First-principles data

K2InBiI6 (R-3)
functional: PET-MAD-S 1.6+D3(BJ) (machine-learned potential)
softest optical mode frequency at q = 0 (negative if unstable): 30.12 cm-1

TiOsTe (F-43m, No. 216)
functional: HSE06 hybrid DFT
theoretical smallest direct gap: 1.395 eV

Pd2In3 (P-3m1), -1.6% biaxial strain in the (0001) plane
functional: PET-OMat-S (machine-learned potential)
softest optical mode frequency at q = 0 (negative if unstable): 81.05 cm-1

ZrMoN (P4/nmm), at 8 GPa
functional: r2SCAN meta-GGA
a-axis lattice constant: 3.185 Å
c: 7.727 Å
mass per unit volume: 8.521 g/cm3
mean distance to the closest neighbouring atom: 2.199 Å
shortest N–X distance (X in the first shell): 2.174 Å
maximum first-shell N–neighbour separation r_max: 2.259 Å

Si4C3Ge (Pmm2, No. 25)
functional: DFT-LDA
volume per atom: 11.9 Å3/atom

NbZn2Al (P4/mmm, No. 123)
functional: OFR2
D(E) averaged from about 0.2 eV below to about 0.2 eV above E_F: 0.227 states/eV per atom
average v_F: 6.752 10⁵ m/s

Mn5Os (Cmmm, No. 65)
functional: r2SCAN meta-GGA
remark: doubtful: it relaxed to a cell whose proportions differ from the given one's by over 8%
net magnetization: 1.49 μB per atom

Hf2Se4BrCl3 (P1)
functional: rVV10
formation enthalpy: -1.32 eV per atom

BaInPdCd (R3m, No. 160)
functional: MACE-MPA-0 (machine-learned potential)
elastic stiffness coefficient c44: 15.49 GPa
ν_H: 0.289
longitudinal wave velocity of the polycrystalline aggregate: 2.868 km/s
S-wave velocity of the polycrystalline material: 1.562 km/s
Debye temperature derived from elastic moduli: 167.7 K

HfNb (P2_1/m, No. 11)
functional: PBEsol+DMFT
maximum PM-phase persistent d-shell moment: 0.144 μB
largest instantaneous d-shell moment m_inst: 1.755 μB
mass enhancement m*/m: 1.074

K2RbPS4 (I-42m)
functional: PET-OMat-S (machine-learned potential)
remark: without LO-TO splitting
highest optical phonon frequency at Γ: 510 cm-1

Pt2InF8 (C2/m, No. 12), biaxially strained by +3% in the (010) plane
functional: HSE06 hybrid DFT
D(E) averaged from about 0.4 eV below to about 0.4 eV above E_F: 0.167 states/eV per atom

ordered ZnS0.25Se0.5Te0.25 (R3m, No. 160)
functional: r2SCAN meta-GGA
a-axis lattice constant: 4.041 Å
c: 39.58 Å
mass per unit volume: 5.154 g/cm3
mean distance to the closest neighbouring atom: 2.432 Å

K2CdThS4 (P2/m, No. 10)
functional: RS-DDH
theoretical bandgap: 3.45 eV

RbBaF3 (R3c, No. 161)
functional: r2SCAN meta-GGA
remark: without LO-TO splitting
highest optical phonon frequency at Γ: 360 cm-1

ordered In0.5Al0.5Te (I4/mcm, No. 140)
functional: r2SCAN meta-GGA
volume per atom: 31.3 Å3/atom

Zn3TeS2 (I212121)
functional: r2SCAN meta-GGA
direction-averaged hole mass m_h (harmonic mean): 0.515 m_0

La5YO9 (P3m1, No. 156)
functional: r²SCAN+rVV10
formation enthalpy: -3.75 eV per atom

HfCuZn6 (P4/mmm, No. 123)
functional: LDA (VWN)
D(E) averaged from about 0.2 eV below to about 0.2 eV above E_F: 0.281 states/eV per atom

Mg3Ga2O6 (R3m), -0.8% biaxial strain in the (0001) plane
functional: r2SCAN meta-GGA
volume per atom: 10.9 Å3/atom

GaB2NSb2 (P3m1), on the lattice of GaB2NAs2
functional: HSE06 hybrid DFT
theoretical bandgap: 0.00 eV

In2Ga2PSbAs2 (Pm)
functional: r2SCAN meta-GGA
remark: doubtful: the gap is so narrow that the bands may be inverted
direction-averaged hole mass m_h (harmonic mean): 0.058 m_0

LaSc3O6 (R3, No. 146)
functional: r2SCAN meta-GGA
softest optical mode frequency at q = 0 (negative if unstable): 113.9 cm-1
mean high-frequency relative permittivity: 4.483
static refractive index n(0) averaged over directions: 2.117
extraordinary minus ordinary refractive index: -0.078

RhPt2Cu (Pmmm)
functional: rev-vdW-DF2+SOC
D(E) averaged from about 0.2 eV below to about 0.2 eV above E_F: 1.210 states/eV per atom

Na2HgS2 (I4/mmm, No. 139), at the lattice parameters of Na2HgSe2
functional: r2SCAN meta-GGA
mean distance to the closest neighbouring atom: 2.610 Å
average distance from the S site to the atoms in its nearest-neighbour shell: 2.332 Å

CdZn2S3 (I-4m2, No. 119), biaxially strained by -1.5% in the (001) plane
functional: DFT (PBEsol)
softest optical mode frequency at q = 0 (negative if unstable): 58.12 cm-1
lattice thermal conductivity (κ_xx + κ_yy + κ_zz)/3 at 300 K: 12.78 W/(m K)
lattice thermal conductivity perpendicular to the c axis at 300 K: 14.05 W/(m K)
mean κ_lat of the monoisotopic crystal at T = 300 K: 13.62 W/(m K)

K2InH5 (P4/mmm, No. 123)
functional: HSE06 hybrid DFT
formation enthalpy: -0.06 eV per atom

TaNi4Cu (F-43m, No. 216)
functional: DFT (PBEsol)
formation enthalpy: -0.23 eV per atom

CdI2-type SiS2 (P-3m1), +3% biaxial strain in the (0001) plane
functional: MACE-MPA-0+D3(BJ) (machine-learned potential)
volume per atom: 19.0 Å3/atom
expt.: unstrained SiS2 (I-42d): volume = 21.34 Å³/atom (diffraction)

BaCd2Sb (P4mm, No. 99)
functional: DFT (PBEsol)
incompressibility: 34 GPa

SrNiAuZn2 (Cmcm, No. 63)
functional: r2SCAN meta-GGA
a-axis lattice constant: 6.130 Å
length of lattice vector b: 10.51 Å
c: 6.006 Å
mass per unit volume: 8.136 g/cm3
mean distance to the closest neighbouring atom: 2.612 Å

KLiS (P4/nmm)
functional: GLLB-SC
theoretical bandgap: 6.45 eV